formula	symmetry	case	theory	volume [Å³/atom]	lab value
ordered ZnS<sub>0.5</sub>Se<sub>0.5</sub>	R-3m, no. 166	-	DFT (PBEsol)	17.1	-
Ba<sub>3</sub>Sn<sub>2</sub>TiO<sub>9</sub>	P4/mmm, no. 123	-	DFT (PBEsol)	13.6	-
antifluorite Mg<sub>2</sub>Pb	-	-	r2SCAN+D3(BJ)	25.9	volume 26.38 Å³/atom (293 K, diffraction)
BaSrTi<sub>2</sub>O<sub>6</sub>	P4/mmm, no. 123	-0.5% strain applied along the [001] axis	PET-OMat-S (machine-learned potential)	12.7	-